DFT results

Mn₃Ag₂Cu₅ in P4/mmm by DFT-PBEsol -> net moment 1.09 μB per atom
MnNiAs₂ in P3̄m1, -1.2% isotropic strain within the (0001) plane by DFT-PBE (remark: not the ground state) -> lattice constant a 3.531 Å, lattice constant c 5.476 Å, density 7.401 g/cm³, mean distance to the nearest neighbour 2.441 Å, shortest distance from Ni to its first shell of neighbours 2.427 Å, longest distance from Ni to its first shell of neighbours 2.738 Å
GeCSe4 in C2/m by DFT-PBE -> calculated band gap 0.36 eV
La₃Sn in Pm3̄m by PW91 -> density of states within about 0.2 eV of the Fermi level 1.445 states/eV per atom, mean Fermi velocity 3.092 10⁵ m/s
Ga4TeSe2S in P3m1, P3m1 order with 25% unlike pairs by PBE+D3(BJ) -> lattice constant a 3.819 Å, lattice constant c 15.87 Å, density 4.942 g/cm³, mean distance to the nearest neighbour 2.474 Å
Ge₂BiSbS₅ in Cm, uniaxial strain ∥ [001]: -0.5% by HSE06@PBE -> calculated smallest direct gap 0.793 eV
TiZr₂O₆ in Immm by TPSS -> calculated smallest direct gap 2.035 eV
PdTe2 in P-3m1, -1% uniaxial strain along [1-100] by MACE-MPA-0 (machine-learned potential) -> volume 25.3 Å³ per atom [experiment: unstrained PdTe2 (P-3m1): volume = 23.90 Å³/atom (113 K, diffraction)]
ordered W₀.₅Mo₀.₅Te₂ in P3̄m1, -0.8% isotropic strain within the (0001) plane by HSE06@PBE -> calculated band gap 1.07 eV
CuGaBSe₄ in I4̄ by PBEsol+D3 (remark: doubtful: it includes the strain energy of another functional's geometry) -> energy of formation -0.25 eV per atom
α-Si3N4 in P31c, +1.5% uniaxial strain along [1-100], other dimensions held by DFT-PBEsol (remark: doubtful) -> hole mass (harmonic mean over directions) 1.351 m_e
In2Al2S3Se in Pm, -0.75% biaxial strain in the (010) plane by DFT-PBEsol -> lattice constant a 4.504 Å, lattice constant b 3.811 Å, lattice constant c 10.21 Å, density 4.346 g/cm³, mean distance to the nearest neighbour 2.431 Å, shortest distance from Se to its first shell of neighbours 2.621 Å
wurtzite GaN in P63mc, +3% biaxial strain in the (11-20) plane by GFN1-xTB (tight binding) (remark: without LO-TO splitting) -> top optical phonon 424 cm⁻¹ [experiment: unstrained GaN (P63mc): highest zone-centre phonon = 692 cm⁻¹ (300 K, inelastic x-ray scattering)]
BaAg₂ZrTe₄ in Cmm2, uniaxial strain ∥ [100]: +3% by DFT-PBEsol -> volume 32.7 Å³ per atom
Mg4SnSiO8 in F-43m by DFT (LDA) -> calculated band gap 3.10 eV
VNiSi in P6̄2m by PET-OMat-S (machine-learned potential) (remark: not the ground state) -> volume 12.3 Å³ per atom
Ba₃ZrHf₂O₉ in P4/mmm, -0.5% isotropic strain within the (001) plane by PET-OMat-S (machine-learned potential) -> energy relative to the unstrained cell 0.795 meV/atom, mean in-plane stress, positive in tension -1.729 GPa
Ba₂SrTi₃O₉ in Cm, +0.5% isotropic strain within the (001) plane by PBE+U (remark: doubtful) -> hole mass (harmonic mean over directions) 1.157 m_e, energy relative to the unstrained cell 0.750 meV/atom, mean in-plane stress, positive in tension 1.806 GPa
ordered LiCl₀.₅I₀.₅ in R3̄m, -1.2% isotropic strain within the (101̄0) plane by TASK -> calculated band gap 5.77 eV
TiNbSi₄ in F222, -2.25% (001) biaxial strain, out-of-plane dimension fixed by DFT-PBEsol -> mean distance to the nearest neighbour 2.520 Å, shortest distance from Ti to its first shell of neighbours 2.544 Å, longest distance from Ti to its first shell of neighbours 3.167 Å
SnSrTi₂O₆ in Amm2 by DFT-PBEsol (remark: doubtful) -> hole mass (harmonic mean over directions) 1.501 m_e
Si2CGe in P-6m2, at 2 GPa by rev-vdW-DF2 -> change in volume -11.04 %
Al₃As₂Sb in Cm, +1% isotropic strain within the (001) plane by DFT (LDA) -> energy relative to the unstrained cell 1.788 meV/atom, mean in-plane stress, positive in tension 1.148 GPa
elpasolite Na₂LiAlH₆, uniaxial strain ∥ [110]: -2% by DFT-PBE (remark: doubtful) -> hole mass (harmonic mean over directions) 0.626 m_e